Simulation summary

Crystal; Space group; System; experimental value; Functional; Remark; Atomic volume [Å^3/atom]
NbV2TiSi4; #25; -; -; WC; -; 14.1
WFe2Al; Fm-3m; -; -; PET-OMat-S (machine-learned potential); not the ground state; 12.5
Ni3Co3Fe2; #26; -; -; MACE-MPA-0 (machine-learned potential); -; 11.2
Pt2Si; I4/mmm; -0.5% biaxial strain in the (001) plane; unstrained Pt2Si (I4/mmm): volume = 15.49 Å³/atom (diffraction); GGA-PBEsol; -; 15.2
V4HfC2N3; #160; at 8 GPa; -; GGA-PBEsol; -; 9.0
Mg3PAs; #67; -1% biaxial strain in the (100) plane; -; GGA-PBEsol; -; 22.5
PtFe2; P-3m1; -; -; GGA-PBE; -; 13.6
ilmenite-type SnMnO3; -; +0.75% uniaxial strain along [1-100]; unstrained SnMnO3 (R-3): volume = 12.02 Å³/atom (diffraction); rigid-ion Morse (force field); -; 12.2
Ga2InN3; #156; +2% biaxial strain in the (0001) plane; -; GGA-PBEsol; -; 13.1
B2 MgRh; -; -; volume = 14.88 Å³/atom (diffraction); MACE-MPA-0 (machine-learned potential); -; 15.4
Ti2SrBaO6; #38; at 2 GPa; -; PET-OMAD-S (machine-learned potential); -; 12.1
HgSTe4; Pmmn; -; -; MACE-MPA-0 (machine-learned potential); -; 31.6